Q: What does DFT (r2SCAN) give for CaYP$_7$O$_{20}$ (C2/c, No. 15)?
A: The m$_e$* (16° from a*) is 0.59 m_e and the m$_e$* perpendicular to that axis is 0.58 m_e.

Experiment gives La2ZnIrO6 (P21/c) an ordered moment of 0.87 μB (monoclinic double perovskite, for Ir, 1.8 K, neutron powder diffraction).
Q: What does DFT (r2SCAN) give for La2ZnIrO6 (P21/c)?
A: The m(Ir) is 0.47 μB.

Task: estimate the DFT (r2SCAN) result for Fr$_2$Tl$_3$Pb (C2/c, No. 15).
Answer: Tl 6s orbital occupancy per atom 1.6, barycentre of the filled part of the Tl 6s band referenced to the Fermi energy -5.81 eV, Tl 6p orbital occupancy per atom 1.8, barycentre of the filled part of the Tl 6p band referenced to the Fermi energy -2.21 eV, Pb 6s orbital occupancy per atom 1.7 and barycentre of the filled part of the Pb 6s band referenced to the Fermi energy -8.04 eV

As measured, MnPtGe (P-62c) has a saturation moment per atom of 1.1 μB (powder, 1.8 K, SQUID magnetometry).
Task: estimate the DFT (r2SCAN) result for MnPtGe (Pnma, No. 62).
Answer: magnetization M 0.0 Bohr magnetons per atom